orthorhombic ordered Nb0.5Ta0.5W0.5Mo0.5 (space group Pmmm) by PBEsol (remark: without LO-TO splitting) -> highest zone-center phonon frequency 254 cm⁻¹
γ-nickel(II) orthosilicate, (111) in-plane biaxial strain of +1.5% by PBEsol (remark: without LO-TO splitting) -> highest zone-center phonon frequency 790 cm⁻¹ [experiment: unstrained Ni2SiO4 (Fd-3m): highest zone-centre phonon = 848 cm⁻¹ (Raman)]
rhombohedral rubidium hexafluorobromate(V) (space group R-3m), (10-10) in-plane biaxial strain of +3% by PET-OMat-S (machine-learned potential) (remark: without LO-TO splitting) -> highest zone-center phonon frequency 534 cm⁻¹ [experiment: unstrained RbBrF6 (R-3): highest zone-centre phonon = 564 cm⁻¹ (powder, Raman spectroscopy at room temperature)]
eta-Ti3N2, at a pressure of 4.5 GPa by PET-MAD-S 1.6 (machine-learned potential) (remark: without LO-TO splitting) -> highest zone-center phonon frequency 562 cm⁻¹
diyttrium carbide electride by r2SCAN (remark: without LO-TO splitting) -> highest zone-center phonon frequency 401 cm⁻¹
Sc3Pd2Ni (space group P4/mmm), -3% uniaxial strain along [110] by r2SCAN (remark: without LO-TO splitting) -> highest zone-center phonon frequency 243 cm⁻¹
tetragonal Ta-Ru-Al compound Ta2Ru3Al (space group P4/mmm) by SevenNet-l3i5 (machine-learned potential) (remark: without LO-TO splitting) -> highest zone-center phonon frequency 371 cm⁻¹
ZnHg3Te4 (space group Amm2) by r2SCAN (remark: without LO-TO splitting) -> highest zone-center phonon frequency 158 cm⁻¹
rhombohedral ordered Cd0.75Zn0.25Se (space group R3m), at a pressure of 2 GPa by Stillinger-Weber (force field) (remark: without LO-TO splitting) -> highest zone-center phonon frequency 322 cm⁻¹
tetragonal AlB4N5 (space group I-4m2), under uniaxial strain of +2% in the [110] direction by PBEsol (remark: without LO-TO splitting) -> highest zone-center phonon frequency 1177 cm⁻¹
TiZn (space group P4/nmm) by PBEsol (remark: without LO-TO splitting) -> highest zone-center phonon frequency 279 cm⁻¹
Ba2InPO6 (space group Fm-3m), +1.5% biaxial strain in the (001) plane by PBEsol (remark: without LO-TO splitting) -> highest zone-center phonon frequency 722 cm⁻¹
tetragonal Hg-Cu compound HgCu4 (space group I4/m), under uniaxial strain of -1% in the [110] direction by r2SCAN (remark: without LO-TO splitting) -> highest zone-center phonon frequency 198 cm⁻¹
Ga5P2As2Sb (space group R3m) by PBEsol (remark: without LO-TO splitting) -> highest zone-center phonon frequency 358 cm⁻¹
hexagonal Sb2Te (space group P-3m1), (10-10) in-plane biaxial strain of +0.75% by r2SCAN+D3(BJ) (remark: without LO-TO splitting) -> highest zone-center phonon frequency 176 cm⁻¹ [experiment: Sb2Te (P-3m1): highest zone-centre phonon = 162 cm⁻¹ (film, Raman at room temperature)]
Hg2SSe (space group P-4m2) by PET-MAD-S 1.6 (machine-learned potential) (remark: without LO-TO splitting) -> highest zone-center phonon frequency 238 cm⁻¹